Calculated properties

rubidium fluoride [Fm-3m] by DFT (LDA) => length of lattice vector a 5.467 Å, density 4.245 g/cc, mean nearest-neighbor separation 2.734 Å, distance from fluorine to the closest atom in its first coordination shell 2.734 Å, maximum distance from F to its first-shell neighbors 2.734 Å; vs experiment: a = 5.64 Å (298 K), density = 3.843 g/cm³ (rock salt, polycrystal)
CuZr [Cm], -1.2% isotropic strain within the (100) plane by DFT-PBEsol => length of lattice vector a 6.499 Å, unit-cell edge length b 8.066 Å, c-axis lattice parameter 5.290 Å, density 7.642 g/cc, mean nearest-neighbor separation 2.597 Å, distance from copper to the closest atom in its first coordination shell 2.502 Å; vs experiment: unstrained CuZr (amorphous): density = 7.404 g/cm³
MoSiC2 [P-4m2], +1% isotropic strain within the (001) plane by DFT-PBEsol => length of lattice vector a 3.147 Å, c-axis lattice parameter 4.727 Å, density 5.251 g/cc, mean nearest-neighbor separation 1.941 Å, distance from molybdenum to the closest atom in its first coordination shell 2.027 Å, maximum distance from Mo to its first-shell neighbors 2.027 Å
t-zirconium dioxide, -2.4% isotropic strain within the (001) plane by DFT-PBEsol => length of lattice vector a 3.501 Å, c-axis lattice parameter 5.237 Å, density 6.376 g/cc, mean nearest-neighbor separation 2.054 Å, distance from oxygen to the closest atom in its first coordination shell 2.054 Å, maximum distance from O to its first-shell neighbors 2.054 Å; vs experiment: unstrained ZrO2 (P42/nmc): a = 3.599, c = 5.159 Å (powder X-ray diffraction); unstrained ZrO2 (tetragonal, P42/nmc): density = 6.1 g/cm³ (theoretical density)
CoCu2Al6 [I4/mmm], under 3 GPa pressure by DFT (LDA) => length of lattice vector a 3.945 Å, c-axis lattice parameter 16.94 Å, density 4.383 g/cc, mean nearest-neighbor separation 2.405 Å, mean distance d_avg of the 8 nearest atoms from the Co site 2.390 Å
Chevrel-phase Mo6AgS8 by DFT-PBE => length of lattice vector a 9.420 Å, c-axis lattice parameter 10.83 Å, density 5.628 g/cc, mean nearest-neighbor separation 2.423 Å; vs experiment: a = 9.32, c = 10.83 Å (rhombohedral, hexagonal axes)
Y3Sc2InN6 [P2/m], uniaxially strained by -1.5% along [100] by DFT-PBEsol => length of lattice vector a 5.659 Å, unit-cell edge length b 3.346 Å, c-axis lattice parameter 8.177 Å, density 5.959 g/cc, mean nearest-neighbor separation 2.311 Å, distance from scandium to the closest atom in its first coordination shell 2.281 Å
ordered W0.5Mo0.5O3 [Cmm2], under 6 GPa pressure by DFT-PBE => length of lattice vector a 10.68 Å, unit-cell edge length b 10.71 Å, c-axis lattice parameter 3.872 Å, density 5.637 g/cc, mean nearest-neighbor separation 1.782 Å, distance from molybdenum to the closest atom in its first coordination shell 1.735 Å
InGaSb2 [P3m1], +1% biaxial strain in the (0001) plane by DFT-PBEsol => length of lattice vector a 4.488 Å, c-axis lattice parameter 7.300 Å, density 5.582 g/cc, mean nearest-neighbor separation 2.704 Å, distance from indium to the closest atom in its first coordination shell 2.783 Å, maximum distance from In to its first-shell neighbors 2.817 Å
TaPBr [P-6m2] by PBE+D3(BJ) => length of lattice vector a 3.251 Å, c-axis lattice parameter 12.59 Å, density 8.411 g/cc, mean nearest-neighbor separation 2.585 Å
FePSe3 [R-3], under 3 GPa pressure by PBE+D3(BJ) (remark: doubtful) => length of lattice vector a 6.164 Å, c-axis lattice parameter 15.94 Å, density 6.150 g/cc, mean nearest-neighbor separation 2.307 Å, distance from iron to the closest atom in its first coordination shell 2.357 Å, maximum distance from Fe to its first-shell neighbors 2.374 Å
sodium iron arsenide [P4/nmm], -1.2% isotropic strain within the (001) plane by DFT-PBEsol => length of lattice vector a 3.821 Å, c-axis lattice parameter 6.934 Å, density 5.044 g/cc, mean nearest-neighbor separation 2.514 Å, distance from iron to the closest atom in its first coordination shell 2.307 Å, maximum distance from Fe to its first-shell neighbors 2.307 Å; vs experiment: unstrained NaFeAs (tetragonal, P4/nmm): a = 3.949, c = 7.04 Å (powder, diffraction)
ordered Sn0.5Ge0.5Se2 [P-3m1] by r2SCAN+D3(BJ) => length of lattice vector a 3.712 Å, c-axis lattice parameter 12.34 Å, density 5.718 g/cc, mean nearest-neighbor separation 2.638 Å, distance from selenium to the closest atom in its first coordination shell 2.593 Å, maximum distance from Se to its first-shell neighbors 2.682 Å
ordered WSe1.5S0.5 [Cm] by PBE+D3(BJ) => length of lattice vector a 12.77 Å, unit-cell edge length b 3.253 Å, c-axis lattice parameter 5.630 Å, density 9.135 g/cc, mean nearest-neighbor separation 2.470 Å, lattice parameter β (conventional cell) 98.28 degrees
CdZn2SSe2 [P3m1], under 0.5 GPa pressure by DFT-PBEsol => length of lattice vector a 4.014 Å, c-axis lattice parameter 9.859 Å, density 5.228 g/cc, mean nearest-neighbor separation 2.403 Å, distance from sulfur to the closest atom in its first coordination shell 2.306 Å, maximum distance from S to its first-shell neighbors 2.493 Å
La2PtSnO6 [R-3] by DFT-PBEsol => length of lattice vector a 5.941 Å, c-axis lattice parameter 13.34 Å, density 8.399 g/cc, mean nearest-neighbor separation 2.151 Å
ordered PtGe0.125Si0.875 [Pm], -1.2% isotropic strain within the (001) plane by DFT-PBE => length of lattice vector a 5.952 Å, unit-cell edge length b 3.592 Å, c-axis lattice parameter 11.52 Å, density 12.34 g/cc, mean nearest-neighbor separation 2.442 Å, distance from silicon to the closest atom in its first coordination shell 2.422 Å
hexagonal FeGe [P6/mmm], spins ferromagnetic by DFT-PBE => length of lattice vector a 4.960 Å, c-axis lattice parameter 4.051 Å, density 7.415 g/cc, mean nearest-neighbor separation 2.480 Å; vs experiment: FeGe (hexagonal, P6/mmm): a = 5.003 Å (X-ray diffraction)
BeZnSeTe [Pmm2], +3.6% isotropic strain within the (100) plane by PBE+D3(BJ) => length of lattice vector a 3.906 Å, unit-cell edge length b 4.101 Å, c-axis lattice parameter 5.925 Å, density 4.915 g/cc, mean nearest-neighbor separation 2.467 Å, distance from selenium to the closest atom in its first coordination shell 2.413 Å
TaVO5 [P21/m], +2.4% isotropic strain within the (001) plane by DFT-PBEsol => length of lattice vector a 4.006 Å, unit-cell edge length b 3.813 Å, c-axis lattice parameter 12.14 Å, density 5.584 g/cc, mean nearest-neighbor separation 1.793 Å, distance from vanadium to the closest atom in its first coordination shell 1.585 Å
zirconium carbide [P63mc] by DFT-PBEsol => length of lattice vector a 3.650 Å, c-axis lattice parameter 44.17 Å, density 5.381 g/cc, mean nearest-neighbor separation 2.172 Å, distance from carbon to the closest atom in its first coordination shell 2.142 Å, maximum distance from C to its first-shell neighbors 2.210 Å; vs experiment: ZrC (rocksalt, Fm-3m): density = 6.5 g/cm³ (298 K)
scandium aluminate [R32] by DFT-PBE => length of lattice vector a 5.111 Å, c-axis lattice parameter 13.71 Å, density 3.852 g/cc, mean nearest-neighbor separation 1.972 Å; vs experiment: ScAlO3 (perovskite, Pnma): density = 4.28 g/cm³
TiNbGe4 [F222], -4.5% isotropic strain within the (001) plane by DFT-PBE => length of lattice vector a 4.826 Å, unit-cell edge length b 8.309 Å, c-axis lattice parameter 9.116 Å, density 7.838 g/cc, mean nearest-neighbor separation 2.662 Å, distance from niobium to the closest atom in its first coordination shell 2.683 Å
PtHgIn [P3m1], -1.2% biaxial strain in the (0001) plane by DFT-r2SCAN => length of lattice vector a 4.515 Å, c-axis lattice parameter 11.22 Å, density 12.84 g/cc, mean nearest-neighbor separation 2.748 Å, distance from mercury to the closest atom in its first coordination shell 2.755 Å, maximum distance from Hg to its first-shell neighbors 3.258 Å